Computed values

Hf₂NbN₃ in P3̄m1 by DFT (PBEsol) -> volume 11 Å³/atom
LaAl₂Ge₂ in P3̄m1, +2% uniaxial strain along [0001] by DFT (r2SCAN) -> volume 23 Å³/atom; vs experimental value: unstrained LaAl2Ge2 (P-3m1): volume 22.43 Å³/atom (diffraction)
MgO, +2.4% biaxial strain in the (001) plane by rigid-ion Morse (force field) -> volume 10 Å³/atom; vs experimental value: unstrained MgO (Fm-3m): volume 9.31 Å³/atom (296 K, diffraction)
α-Pt₂Si, +3% biaxial strain in the (001) plane by revPBE -> volume 16 Å³/atom; vs experimental value: unstrained Pt2Si (I4/mmm): volume 15.49 Å³/atom (diffraction)
rutile-type RuO₂, +1% uniaxial strain along [001] by DFT (r2SCAN) -> volume 10 Å³/atom; vs experimental value: unstrained RuO2 (P42/mnm): volume 10.45 Å³/atom (diffraction)
ordered Sc₀.₅In₀.₅N in R3̄m by DFT (r2SCAN) -> volume 12 Å³/atom
KYO₂ in R3̄m by DFT (LDA) -> volume 15 Å³/atom
rock-salt YAs in Fm-3m by DFT (PBEsol) -> volume 24 Å³/atom; vs experimental value: volume 24.21 Å³/atom (diffraction)
rock-salt LaS in Fm-3m by SevenNet-l3i5 (machine-learned potential) -> volume 25 Å³/atom; vs experimental value: volume 25.08 Å³/atom (diffraction)
Pd, at 2 GPa by PET-OMAD-S (machine-learned potential) -> volume 14 Å³/atom; vs experimental value: Pd (Fm-3m) at ambient pressure: volume 14.75 Å³/atom (diffraction)
rock-salt NbC by SevenNet-0 (machine-learned potential) -> volume 11 Å³/atom; vs experimental value: volume 11.16 Å³/atom (diffraction)
rock-salt CaSe by DFT (r2SCAN) -> volume 26 Å³/atom